According to HSE06, Nb2Sn3Ge in Fdd2 (+2.4% uniaxial strain along [001], other dimensions held) has a density of states within about 0.4 eV of the Fermi energy of 0.425 states/eV per atom.
At the r²SCAN level, Ta3Ru4Zn in R-3m (on the lattice of V3Ru4Zn) shows an elastic stiffness c33 of 695.9 GPa, an elastic stiffness c44 of 156.0 GPa, a polycrystalline Poisson's ratio ν (Hill average) of 0.330, a polycrystalline P-wave velocity of 6.492 km/s, a polycrystalline transverse sound velocity of 3.268 km/s and a Debye temperature ΘD from the average sound velocity of 460.9 K.
According to PBEsol+SOC, Co5CuAl4 in P4/mmm, no. 123 (under 5 GPa) has a density of states within about 0.2 eV of the Fermi energy of 0.679 states/eV per atom, a largest atomic spin magnetic moment of 0.383 Bohr magnetons and a largest magnitude of the atomic orbital moment μL of 0.019 Bohr magnetons.
At the r2SCAN+rVV10 level, SrPbO2 in P-3m1 (remark: doubtful: it includes the strain energy of another functional's geometry) shows a formation energy of -2.06 eV per atom.
At the SOGGA level, RuNiPtIn in F-43m, no. 216 shows a net magnetic moment μ of 0.37 μB per atom.
According to vdW-DF-C09, C4H4GaI3N2 in P-1, no. 2 has a calculated direct band gap of 2.065 eV.
In the lab, unstrained Pt3In (Pm-3m) shows a volume of 15.86 Å³/atom (diffraction). At the GGA-PBEsol level, Cu3Au-type Pt3In (uniaxially strained by +1.6% along [110]) shows a mean atomic volume of 16.0 A^3/atom.
According to GGA-PBEsol, CaGa2Se2Te2 in Cccm, no. 66 ((001) in-plane biaxial strain of +1.2%) has an average electron effective mass of 0.32 m_e.
At the GGA-PBEsol level, In6N2P3Sb in Pm, no. 6 ((010) in-plane biaxial strain of -0.5%) shows a mean atomic volume of 22.7 A^3/atom.
At the LDA level, Mn4FePtNi4 in P4/m shows a density of states within about 0.2 eV of the Fermi energy of 1.028 states/eV per atom, a spin polarization around the Fermi energy of -33.42 %, a largest atomic spin magnetic moment of 3.191 Bohr magnetons, a magnetocrystalline anisotropy K per atom (K > 0 for an easy axis) of -0.267 meV per atom, a K_MCA (> 0 for an easy axis) of -3.687 MJ/m³ and a local orbital moment on the most magnetic species of 0.019 Bohr magnetons.
In experiments on unstrained ZrMo2O8 (monoclinic, C2/c), the density is 4.771 g/cm³ (powder, X-ray density, X-ray diffraction). At the rev-vdW-DF2 level, ZrMo2O8 in P-3m1 (+1% uniaxial strain along [11-20]) shows a lattice parameter along the a axis of 5.822 Å, a lattice parameter c of 5.648 Å, a volumetric mass density of 4.052 g/cc, a ⟨dNN⟩ of 1.796 Å, a smallest first-neighbour distance of molybdenum of 1.719 Å and a longest Mo–neighbour distance in the first coordination sphere of 1.802 Å.
At the MACE-MPA-0 (machine-learned potential) level, AlCu5 in P2/m shows a mean atomic volume of 12.4 A^3/atom.
At the SevenNet-l3i5 (machine-learned potential) level, CuCoAl in P-62m, no. 189 shows a formation energy of -0.14 eV per atom.
At the GGA-PBEsol level, AuPbSb in F-43m, no. 216 (constrained to the AuSnSb lattice) shows an elastic stiffness c44 of 10.31 GPa, a polycrystalline Poisson's ratio ν (Hill average) of 0.414, a polycrystalline P-wave velocity of 3.169 km/s, a polycrystalline transverse sound velocity of 1.211 km/s and a Debye temperature ΘD from the average sound velocity of 139.2 K.
According to r²SCAN, Be4CdSnS6 in P2/m (remark: doubtful: it includes the strain energy of another functional's geometry) has a formation energy of -0.50 eV per atom.
At the LDA level, FeCo2Rh in I-4m2, no. 119 shows a net magnetic moment μ of 0.79 μB per atom.